{"compound": "pyrite-type IrO₂", "method": "PET-OMat-S (machine-learned potential)", "remark": "without LO-TO splitting", "highest zone-center phonon frequency [cm-1]": 666, "expt.": "IrO2 (rutile, P42/mnm): highest zone-centre phonon 752 cm⁻¹ (A1g, highest of Raman-active modes only, Raman scattering)"}
{"compound": "ordered Si₀.₅Ge₀.₅", "space_group": "No. 44", "method": "SevenNet-0 (machine-learned potential)", "remark": "without LO-TO splitting", "highest zone-center phonon frequency [cm-1]": 382, "expt.": "Si0.5Ge0.5 (diamond-type random alloy, Fd-3m): highest zone-centre phonon 490 cm⁻¹ (film, 300 K, Raman scattering)"}
{"compound": "Li₂O₆PSb", "space_group": "No. 148", "method": "PET-MAD-S 1.6 (machine-learned potential)", "remark": "without LO-TO splitting", "highest zone-center phonon frequency [cm-1]": 862}
{"compound": "F₆Rb₂Zr", "space_group": "No. 164", "method": "GGA-PBE", "remark": "without LO-TO splitting", "highest zone-center phonon frequency [cm-1]": 554}
{"compound": "PtSe₂", "system": "two-dimensional structure, uniaxial strain of +0.5% in the sheet plane, transverse to the shortest primitive vector", "method": "GFN1-xTB (tight binding)", "remark": "without LO-TO splitting", "highest zone-center phonon frequency [cm-1]": 218}
{"compound": "AsBrZn₂", "space_group": "No. 156", "method": "PET-MAD-S 1.6 (machine-learned potential)", "remark": "without LO-TO splitting", "highest zone-center phonon frequency [cm-1]": 280}
{"compound": "C₂SiW", "space_group": "No. 6", "method": "PET-MAD-S 1.6 (machine-learned potential)", "remark": "without LO-TO splitting", "highest zone-center phonon frequency [cm-1]": 903}
{"compound": "ZrSnSe4", "system": "sheet, +6% biaxial strain in its plane", "method": "r2SCAN meta-GGA", "remark": "without LO-TO splitting", "highest zone-center phonon frequency [cm-1]": 222}
{"compound": "SnGe2Si3N8", "space_group": "Pm", "system": "-1% uniaxial strain along [001]", "method": "GGA-PBE", "remark": "without LO-TO splitting", "highest zone-center phonon frequency [cm-1]": 1014}
{"compound": "AsFSr₂", "space_group": "No. 123", "method": "DFT-LDA", "remark": "without LO-TO splitting", "highest zone-center phonon frequency [cm-1]": 257}
{"compound": "wurtzite GaP", "space_group": "P63mc", "system": "+0.75% biaxial strain in the (0001) plane", "method": "GGA-PBE", "remark": "without LO-TO splitting", "highest zone-center phonon frequency [cm-1]": 352, "expt.": "unstrained GaP (F-43m): highest zone-centre phonon 366 cm⁻¹ (300 K, infrared reflectivity)"}
{"compound": "BiSbSe₃", "system": "two-dimensional structure, +1.2% equibiaxial in-plane strain", "method": "DFT-LDA", "remark": "without LO-TO splitting", "highest zone-center phonon frequency [cm-1]": 201}